DFT results

At the r2SCAN level, ordered W2.5Mo0.5Cr2 (P4/mmm) (remark: metallic, and in good metals electrons carry most of the heat) shows a K/G of 2.10, a speed of longitudinal sound waves of 5.75 km s⁻¹, a transverse speed of sound of 3.10 km s⁻¹, an average sound speed v_avg of 3.46 km s⁻¹, a Debye temperature of 427 K and a κ_ph,min of 1.1 W/mK.
At the r2SCAN level, B2Ru2Zn (Cmmm) (remark: metallic, and in good metals electrons carry most of the heat) shows a K/G of 2.17, a speed of longitudinal sound waves of 6.18 km s⁻¹, a transverse speed of sound of 3.30 km s⁻¹, an average sound speed v_avg of 3.69 km s⁻¹, a Debye temperature of 502 K and a κ_ph,min of 1.5 W/mK.
According to r2SCAN+rVV10, sphalerite zinc telluride has a K/G of 2.07, a speed of longitudinal sound waves of 3.88 km s⁻¹, a transverse speed of sound of 2.10 km s⁻¹, an average sound speed v_avg of 2.35 km s⁻¹, a Debye temperature of 230 K and a κ_ph,min of 0.49 W/mK. Measurements on it find a longitudinal speed of sound of 3.8 km/s (298 K) and a Debye temperature of 225 K (from low-temperature elastic constants, on a single crystal).
According to r2SCAN+U, LiLa2MoO6 (P21/c) has a K/G of 1.96, a speed of longitudinal sound waves of 5.22 km s⁻¹, a transverse speed of sound of 2.87 km s⁻¹, an average sound speed v_avg of 3.20 km s⁻¹, a Debye temperature of 409 K and a κ_ph,min of 1.1 W/mK.
According to r2SCAN+U, BaVSi2O7 (Cmcm) has a K/G of 1.83, a speed of longitudinal sound waves of 6.54 km s⁻¹, a transverse speed of sound of 3.67 km s⁻¹, an average sound speed v_avg of 4.09 km s⁻¹, a Debye temperature of 515 K and a κ_ph,min of 1.4 W/mK.
According to r2SCAN, B2In5Pt6 (P-62m) (remark: metallic, and in good metals electrons carry most of the heat) has a K/G of 2.57, a speed of longitudinal sound waves of 4.14 km s⁻¹, a transverse speed of sound of 2.10 km s⁻¹, an average sound speed v_avg of 2.35 km s⁻¹, a Debye temperature of 271 K and a κ_ph,min of 0.69 W/mK.
At the r2SCAN+rVV10 level, LaTe5Y4 (Immm) (remark: metallic, and in good metals electrons carry most of the heat) shows a K/G of 2.57, a speed of longitudinal sound waves of 4.01 km s⁻¹, a transverse speed of sound of 2.03 km s⁻¹, an average sound speed v_avg of 2.28 km s⁻¹, a Debye temperature of 219 K and a κ_ph,min of 0.47 W/mK.
According to r2SCAN, BiO6PtSc (P42nm) has a K/G of 2.44, a speed of longitudinal sound waves of 5.95 km s⁻¹, a transverse speed of sound of 3.06 km s⁻¹, an average sound speed v_avg of 3.43 km s⁻¹, a Debye temperature of 443 K and a κ_ph,min of 1.3 W/mK.